We ran PET-MAD-S 1.6 (machine-learned potential) on B4PAs2Sb (Pmm2) (remark: without LO-TO splitting) and found that its ω_max(Γ) is 743 cm^-1.

We ran DFT-PBEsol on Ca2BiSbO6 (R-3) and found that its compression modulus is 125 GPa.

When Ga3Cs3SbAs2H3 (R3) is calculated with DFT-HSE06, the theoretical bandgap energy is 1.48 eV.

When Al3Cu3IrNi2Hf3 (Imm2) is calculated with DFT-HSE06, the average DOS within approximately ±0.4 eV of the Fermi level is 0.367 states/eV per atom and the energy relative to the composition-weighted average of HfIrCuAl and HfNiCuAl in their F-43m forms is 5.879 meV per atom.

We ran vdW-DF-C09 on ZnFe2MnN (P4/mmm) (+1% isotropic strain within the (110) plane) and found that its theoretical bandgap energy is 0.00 eV.

We ran DFT-r2SCAN on Al3Ga2N5 (Imm2) and found that its calculated density is 4.461 g/cm^3, its mean NN distance is 1.898 angstrom, its cell length a is 3.126 angstrom, its unit-cell parameter b is 15.64 angstrom, its lattice parameter c is 4.422 angstrom and its mean distance d_avg of the 4 nearest atoms from the N site is 1.915 angstrom.

When Ga2Al2As3Bi (Cmm2) is calculated with HLE17, the average electron effective mass is 0.03 m_e.

When Ti2GeO6 (P-31m) is calculated with MACE-MPA-0 (machine-learned potential), the formation energy per atom is -2.59 eV atom⁻¹.

When beta-lithium aluminide (Fd-3m) (+2.25% isotropic strain within the (110) plane) is calculated with r2SCAN+D3(BJ)-ATM, the average DOS within approximately ±0.2 eV of the Fermi level is 0.153 states/eV per atom, the Fermi velocity averaged over the Fermi surface is 5.435 10⁵ m/s, the Drude plasma energy ħω_p averaged over directions is 2.676 eV, the elastic strain energy is 6.410 meV per atom and the average in-plane stress (σxx + σyy)/2 (tensile > 0) is 2.812 GPa.

When Bi2CuRuO6 (R3) (P = 4 GPa) is calculated with HISS (remark: not the ground state; doubtful), the theoretical bandgap energy is 1.54 eV.

When hexagonal zinc selenide (+0.5% axial strain in the [11-20] direction) is calculated with PBE0, the theoretical bandgap energy is 3.08 eV. In experiments on unstrained ZnSe (wurtzite, P63mc), the band gap is 2.8 eV.

We ran DFT-HSE06 on NiAs-type scandium monotelluride (-2% axial strain in the [1-100] direction) (remark: doubtful) and found that its elastic strain energy is 2.512 meV per atom.

We ran DFT-PBEsol on CdPtW (P4/nmm) and found that its average DOS within approximately ±0.2 eV of the Fermi level is 0.437 states/eV per atom, its modulus of rigidity (Hill average) is 49.08 GPa, its modulus of elasticity (Hill average) is 134.2 GPa, its C11 is 392.3 GPa, its C12 is 85.45 GPa and its C13 is 97.06 GPa.

When MgCaLi2BrCl5 (P1) is calculated with optB88-vdW, the average electron effective mass is 0.42 m_e.

We ran SG4 on WNb5 (C2/m) and found that its average DOS within approximately ±0.2 eV of the Fermi level is 1.177 states/eV per atom.

When face-centered cubic platinum (-0.5% isotropic strain within the (110) plane) is calculated with DFT-PBEsol, the average DOS within approximately ±0.2 eV of the Fermi level is 1.755 states/eV per atom, the Fermi velocity averaged over the Fermi surface is 4.387 10⁵ m/s, the Drude plasma energy ħω_p averaged over directions is 8.893 eV, the bulk resistivity × MFP, directional mean is 3.486 10⁻¹⁶ Ω m², the elastic strain energy is 0.670 meV per atom and the average in-plane stress (σxx + σyy)/2 (tensile > 0) is -1.513 GPa. Experimentally, unstrained Pt (Fm-3m) has a plasma energy of 5.15 eV (Drude fit by eye to infrared optical constants).

When Pd3PtTi2 (Pmm2) is calculated with DFT-r2SCAN (remark: doubtful: it relaxed to a cell whose proportions differ from the given one's by over 8%), the formation energy per atom is -0.74 eV atom⁻¹.

When Bi2PbCd (I-42d) is calculated with DFT-PBEsol, the formation energy per atom is 0.19 eV atom⁻¹.

We ran r2SCAN+D3(BJ) on HfSn2Te6 (P-3m1) (remark: without LO-TO splitting) and found that its ω_max(Γ) is 195 cm^-1.

When Ti2YN3 (P-3m1) is calculated with DFT-PBEsol, the ρ0λ within the basal plane is 9.909 10⁻¹⁶ Ω m², the c-axis resistivity scaling figure of merit (ρ0λ) is 14.32 10⁻¹⁶ Ω m², the Poisson's ratio from the Hill-averaged bulk and shear moduli is 0.228, the longitudinal sound velocity vl (polycrystalline) is 8.891 km s⁻¹, the shear sound speed (polycrystalline) is 5.278 km s⁻¹ and the Debye temperature derived from elastic moduli is 790.0 K.

When Ir2Si (P-62m) is calculated with DFT-HSE06, the theoretical bandgap energy is 0.00 eV.

We ran revTPSS on L10 CoPt (P4/mmm) and found that its total magnetic moment per atom is 1.14 μB/atom. Experiment gives it a net moment of 1.2 μB/atom.

We ran DFT-HSE06 on Ba2Sr2CaO5 (Cm) (remark: doubtful) and found that its hole effective mass (harmonic mean over directions) is 0.932 m_e.

When VTaTi2C4 (R-3m) is calculated with DFT-PBEsol, the resistivity ρ at 300 K is 25.2 μΩ cm.